| Crystal | Space group | System | Theory | Remark | Result | measured |
|---|---|---|---|---|---|---|
| 27R-carborundum | - | -0.75% [1-100] uniaxial strain | DFT-PBE | - | lattice constant a 3.078 Å; lattice constant c 68.39 Å; density 3.189 g/cm³; mean distance to the nearest neighbour 1.887 Å; shortest distance from C to its first shell of neighbours 1.886 Å; longest distance from C to its first shell of neighbours 1.904 Å | unstrained SiC (27R, R3m): a = 3.073, c = 67.86 Å, density = 3.21 g/cm³ |
| B20 ruthenium monosilicide | - | - | DFT (LDA) | - | shear modulus (Hill average) 115.7 GPa; Young's modulus (Hill average) 298.3 GPa; elastic constant C11 343.6 GPa; elastic constant C12 182.7 GPa; elastic constant C44 147.6 GPa | - |
| rhombohedral Y₂ScInN₄ | R3m | - | DFT-PBEsol | - | static permittivity 52.7 | - |
| orthorhombic ordered Zr₀.₅Ti₀.₅Si | Pmc2₁ | - | MACE-MPA-0 (machine-learned potential) | - | energy of formation -0.82 eV/atom | - |
| PdTe2 | Pbca | - | vdW-DF-cx | - | volume 24.6 Å³/atom | PdTe2 (P-3m1): volume = 23.90 Å³/atom (113 K, diffraction) |
| Cr2Tl | I4/mmm | +3% biaxial strain in the (001) plane, other dimensions held | DFT-PBEsol | without LO-TO splitting | top optical phonon 295 cm-1 | - |
| cubic YP (yttrium monophosphide) | Fm-3m | - | MACE-MPA-0 (machine-learned potential) | - | longitudinal speed of sound in a polycrystal 6.355 km/s; transverse speed of sound in a polycrystal 3.774 km/s; elastic Debye temperature 439.0 K | - |
| D022 titanium trialuminide | I4/mmm | uniaxial [110] strain of -2.4%, laterally clamped | DFT-PBE | - | density of states within about 0.2 eV of the Fermi level 0.419 states/eV per atom; mean Fermi velocity 4.755 10⁵ m/s; energy relative to the unstrained cell 8.377 meV/atom; uniaxial stress, positive in tension -7.103 GPa | - |
| cubic perovskite caesium cadmium fluoride | Pm-3m | (001) in-plane biaxial strain of +2%, no out-of-plane cell relaxation | DFT-r2SCAN | - | lowest optical phonon at the zone centre (negative if imaginary) 75.54 cm⁻¹ | - |
| HfSe₂ (hafnium(IV) selenide) | - | ultrathin sheet | DFT-PBE | - | lowest optical phonon at the zone centre (negative if imaginary) 92.33 cm⁻¹ | - |
| hexagonal Y₂Co₁₂As₇ | P-6 | - | DFT-PBE | - | lattice constant a 9.355 Å; lattice constant c 3.728 Å | - |
| TiGeSi | Fdd2 | - | DFT (LDA) | - | density of states within about 0.2 eV of the Fermi level 0.352 states/eV per atom | - |